ordered CsSnCl$_{1.5}$Br$_{1.5}$ (P-4m2) | PBE+D3 | formation energy -1.56 eV/atom
CuReS$_2$Se$_2$ (P3m1) | PET-OMat-S (machine-learned potential) (remark: doubtful: it includes the strain energy of another functional's geometry) | formation energy 0.06 eV/atom
H$_4$MnO$_2$Br$_2$ (C2/m), [010] axis strained uniaxially by +2% | r2SCAN (remark: not the ground state) | mean atomic volume 14.8 A^3/atom
ordered SrHf$_{0.5}$Ti$_{0.5}$O$_3$ (P4/mmm), [100] axis strained uniaxially by +1% | PBEsol | effective mass of electrons 0.62 m₀
Li$_2$CrF$_6$ (P4$_2$/mnm), [001] axis strained uniaxially by -0.5% | PBEsol | average transverse strain 0.113 %
PbGeSSe (Pmn2$_1$), sheared by +1.5% between the [001] and [100] axes | PBE | effective mass of electrons 0.17 m₀
L12 Ni3Fe (Pm-3m), at 2.5 GPa | PBEsol | net spin moment 1.16 μB per atom; vs experiment: Ni3Fe (Pm-3m) at ambient pressure: saturation moment per atom 1.183 μB (magnetic induction)
ordered Ta$_{0.5}$Nb$_{0.5}$As$_{0.25}$P$_{0.75}$ (Cm), under biaxial strain of +2.4% in the (010) plane | r2SCAN | computed bandgap energy 0.00 eV
orthorhombic IrSi | LDA | density of electronic states g(E) within roughly 0.2 eV on either side of the Fermi level 0.394 states/eV per atom
ordered Mg$_{0.25}$Zn$_{0.75}$O (Pmm2) | MACE-MPA-0 (machine-learned potential) | energy relative to the ordered I-42m structure 1.323 meV per atom
MgCd$_2$CoO$_4$ (Cm) | optB88-vdW | density of electronic states g(E) within roughly 0.4 eV on either side of the Fermi level 0.304 states/eV per atom | maximum spin magnetic moment on a single atom 2.385 Bohr magnetons
WMoS$_3$O (P1) | r2SCAN (remark: doubtful: the cells may differ in a second way, such as a distortion that only some of them made, so their differences needn't come from the stated change) | density of electronic states g(E) within roughly 0.4 eV on either side of the Fermi level 0.304 states/eV per atom | energy relative to the ordered Amm2 structure -84.10 meV per atom
YMnSi (P4/nmm) | PBEsol | mean atomic volume 17.7 A^3/atom
Ba2TiSnO6 (P4mm) | PET-MAD-S 1.6+D3(BJ) (machine-learned potential) | mean atomic volume 13.4 A^3/atom
Pd | PBE | C44 68.19 GPa | isotropic Poisson ratio (VRH) 0.376 | isotropic aggregate V$_P$ 4.517 km s⁻¹ | speed of sound (shear waves, polycrystal) 2.011 km s⁻¹ | Debye temperature from elastic constants 271.2 K; vs experiment: C44 71.7 GPa (at room temperature, on a single crystal), Poisson's ratio 0.372, longitudinal speed of sound 4.68 km/s, transverse speed of sound 1900 m/s (fcc), Debye temperature 275 K
Sn$_2$SiS$_4$ (P2$_1$/c) | rev-vdW-DF2 | shortest center-to-vertex distance in the Sn coordination polyhedron 2.720 Å | longest Sn–X distance (X = first-shell neighbor) 2.843 Å
α-cristobalite SiO$_2$ (P4$_1$2$_1$2) | PBE0 | computed E$_g$ (direct) 8.068 eV; vs experiment: SiO2 (P42/mnm): optical gap 8.75 eV (single crystal, 290 K, optical absorption threshold)
ordered W$_{0.5}$Mo$_{0.5}$O$_3$ (Pmm2) | SevenNet-0 (machine-learned potential) | lowest ω$_{opt}$(Γ) (< 0 if imaginary) -189.4 cm⁻¹
Y$_2$PdInGe$_4$ (P4/mmm), lattice parameters set to Y$_2$PdInSn$_4$ values | PBEsol | density of electronic states g(E) within roughly 0.2 eV on either side of the Fermi level 0.556 states/eV per atom
BN (P-6m2), +1% biaxial strain in the (0001) plane | GW (G₀W₀@PBE) | computed bandgap energy 5.89 eV; vs experiment: unstrained BN (P-6m2): optical gap 6.04 eV (deep-UV cryogenic micro-photoluminescence of the exciton)
Cd$_2$Re$_2$O$_7$ (Fd-3m) | WC | density of electronic states g(E) within roughly 0.4 eV on either side of the Fermi level 0.597 states/eV per atom | maximum spin magnetic moment on a single atom 0.008 Bohr magnetons
tetragonal Sr2HfNbO6 (No. 123) | PBEsol | ρ$_{calc}$ 6.707 g/cc | nearest-neighbor distance averaged over all atoms 2.189 Å | unit cell dimension a 4.063 Å | lattice constant c 8.140 Å | mean bond length between the Nb site and its 6 nearest neighbours 2.021 Å
WV$_3$O$_8$ (Cmmm) | PBE | formation energy -2.28 eV/atom
SnAsO$_3$ (Fm-3m) | SCAN | effective mass of electrons 0.23 m₀
YSc$_2$AlN$_4$ (Cm) | PBE | computed bandgap energy 0.26 eV
ordered InAs$_{0.25}$Sb$_{0.75}$ (P-4m2), under 2 GPa | PBE | unit cell dimension a 4.562 Å | lattice constant c 12.77 Å | ρ$_{calc}$ 5.620 g/cc | nearest-neighbor distance averaged over all atoms 2.769 Å | shortest center-to-vertex distance in the In coordination polyhedron 2.694 Å | longest In–X distance (X = first-shell neighbor) 2.817 Å
Cu$_3$Mn (Pmmm) | PBEsol | net spin moment 0.00 μB per atom
AgInS$_2$ (Pmn2$_1$) | SevenNet-l3i5 (machine-learned potential) | energy relative to the ordered I-42d structure 76.14 meV per atom
rhombohedral KNbO$_3$ (R3m), [11-20] axis strained uniaxially by +0.5% | PBE | mean atomic volume 13.4 A^3/atom; vs experiment: unstrained KNbO3 (P4mm): volume 12.98 Å³/atom (diffraction)
ScIn$_2$P$_2$As (P-6m2) | LDA | density of electronic states g(E) within roughly 0.2 eV on either side of the Fermi level 0.130 states/eV per atom
InGa3Se3S (P3m1), -2% biaxial strain in the (0001) plane | PBEsol | effective mass of electrons 0.13 m₀
LiNi$_6$In$_3$Sb$_3$ (P-6m2) | SevenNet-0 (machine-learned potential) | lowest ω$_{opt}$(Γ) (< 0 if imaginary) -72.42 cm⁻¹